At the DFT (PBEsol) level, rhombohedral BaZrO3 in R-3 shows a G_VRH of 41.64 GPa, a Hill Young's modulus EH of 110.5 GPa, an elastic tensor component C11 of 202.1 GPa, an elastic tensor component C12 of 107.6 GPa, an elastic tensor component C13 of 61.11 GPa and an elastic tensor component C33 of 132.8 GPa. In the lab, BaZrO3 (Pm-3m) shows a Young's modulus of 243 GPa. In the lab, BaZrO3 (cubic perovskite, Pm-3m) shows a shear modulus of 103 GPa.
At the SevenNet-l3i5 (machine-learned potential) level, monoclinic Ir3Cu7 in Cm shows an atomic volume of 13.0 Å³ per atom.
According to r2SCAN meta-GGA, triclinic Zn5HgSe6 in P1 has an a-axis length of 4.043 Å, a b of 6.920 Å, a c-axis lattice parameter of 10.03 Å, a density ρ of 6.434 g cm⁻³ and a ⟨dNN⟩ of 2.479 Å.
According to rev-vdW-DF2, monoclinic ReSn3S6Se2 in Pm has a net magnetic moment μ of 0.07 μB/atom.
According to r2SCAN meta-GGA, hexagonal TiNiGe in P-62m (+1.6% biaxial strain parallel to (10-10)) has a c-axis lattice parameter of 3.757 Å, a density ρ of 7.104 g cm⁻³, a ⟨dNN⟩ of 2.462 Å, a shortest Ni–neighbor distance in the first coordination shell of 2.363 Å, a maximum distance from Ni to its first-shell neighbors of 3.018 Å and a strain along the (10-10) plane normal of -1.413 %. In experiments on unstrained TiNiGe (NiTiSi type, Pnma), the density is 7.11 g/cm³ (293 K, X-ray density, X-ray diffraction).
At the PET-OMat-S (machine-learned potential) level, orthorhombic Tl2FeSe2 in Ibam (remark: not the ground state) shows a formation enthalpy of -0.27 eV atom⁻¹.
At the DFT-LDA level, monoclinic SrAg2SnS3Se in P21 (remark: doubtful: it includes the strain energy of another functional's geometry) shows an energy relative to the ordered P1 structure of -1.199 meV per atom.
At the DFT (PBEsol) level, tetragonal Fe2CuCo2NiGa2 in P-4m2 shows a lowest zone-centre optic mode frequency (negative when imaginary) of 137.9 cm-1.